DFT results

GGA-PBEsol predicts that a lead telluride(010) slab (P63/mmc) (7.7 Å film) has a surface formation energy of 0.28 J m⁻².
GGA-PBE gives the (110) surface of NaPb (P4/mmm) (9.5 Å film) an E_vac − EF of 3.35 eV.
PET-OMat-S (machine-learned potential) predicts that Be2YN2Br (P-6m2) (remark: without LO-TO splitting) has a highest-frequency Γ mode without LO–TO splitting of 609 cm-1.
GGA-PBE predicts that a LiAg2Br3(100) slab (Cmmm) (8.4 Å film) has an ionization energy of 5.00 eV.
MACE-MPA-0 (machine-learned potential) predicts that LaScAs2O8 (I-4m2) has a formation enthalpy of -2.42 eV per atom.
GGA-PBEsol predicts that a MnP-type platinum silicide(010) slab (7.2 Å film) has an E_vac − EF of 4.94 eV. In experiments on PtSi (Pnma), the work function is 5.4 eV (approximate mid-value of reported values).
MACE-MPA-0 (machine-learned potential) gives a neutral silver antisite on the sulfur site (Ag(S)) in AgInSTe (R3m) (28-atom cell, from the pure elements) a defect formation enthalpy ΔHf of 1.31 eV.
GGA-PBE predicts that ordered ZnSe0.25Te0.125S0.625 (Pm) has a formation enthalpy of -0.72 eV per atom.
PET-OMAD-S (machine-learned potential) gives ScZr2C3 (I4/mmm) a formation enthalpy of -0.71 eV per atom.
BLYP gives a neutral hafnium antisite on the germanium site (Hf(Ge)) (site 2 of 2) in ordered Hf0.5Zr0.5GeO4 (I-4) (24-atom cell) a calculated maximum gap around the Fermi energy of 3.957 eV and a calculated energy gap between occupied and unoccupied states of 3.957 eV.
rigid-ion Morse (force field) predicts that Ni2SiO4 (Fd-3m) has a cell volume per atom of 9.5 Å^3/atom. Experimentally, Ni2SiO4 (Fd-3m) has a volume of 9.30 Å³/atom (296 K, diffraction).
PBE0@PBE gives a sheet of Hf2ZrS6 (C2/m) (2 layers) an electron affinity χ of 4.57 eV.
LDA predicts that phosphorus on the carbon site (P(C)) in 3C-germanium carbide (6.25% P) has a calculated maximum gap around the Fermi energy of 1.167 eV and a calculated energy gap between occupied and unoccupied states of 0.000 eV.
GGA-PBEsol gives a tetragonal scheelite BVO(001) slab (I41/a) (11.6 Å film) an electron affinity χ of 5.09 eV.
GGA-PBEsol gives NiTi martensite a cell volume per atom of 13.2 Å^3/atom. In the lab, it shows a volume of 13.64 Å³/atom (diffraction).
PET-OMat-S (machine-learned potential) gives ZnO (F-43m) a cell volume per atom of 12.4 Å^3/atom. As measured, ZnO (P63mc) has a volume of 11.90 Å³/atom (293 K, diffraction).